With r2SCAN, we obtain for barylite-1O (BaBe2Si2O7) a volume of 11.2 Å³ per atom. In experiments on it, the volume is 11.17 Å³/atom (diffraction).
With r2SCAN, we obtain for Rb2Li3In3O7 [P31m] a volume of 13.3 Å³ per atom.
With r2SCAN, we obtain for barium zirconate [Imma, orthorhombic] a volume of 14.9 Å³ per atom. Experiment gives BaZrO3 (Pm-3m) a volume of 14.73 Å³/atom (diffraction).
With PBE, we obtain for TbMg9 [R-3m] a volume of 23.7 Å³ per atom.
Calculations on TlCuSb2Te4 [Cmc21, orthorhombic] with PBEsol yield a volume of 30.0 Å³ per atom.
Calculations on RbMnFeS3 [C2221, orthorhombic] with r2SCAN+rVV10 yield a volume of 23.9 Å³ per atom.
Calculations on LiBe3O2F3 [I-4m2] with r2SCAN yield a volume of 8.1 Å³ per atom.
Calculations on YInF6 [P-1, triclinic] with r2SCAN yield a volume of 12.6 Å³ per atom.
Calculations on Sr(OH)2·H2O [Pmc21] with r2SCAN+rVV10 yield a volume of 9.2 Å³ per atom.
Calculations on MnI2 [Ibam] with r2SCAN+rVV10 yield a volume of 38.7 Å³ per atom.
Calculations on Ba2Ca2As2Te [R-3m] with r2SCAN+rVV10 yield a volume of 35.5 Å³ per atom.
With r2SCAN, we obtain for YHO [Pnma] a volume of 12.5 Å³ per atom.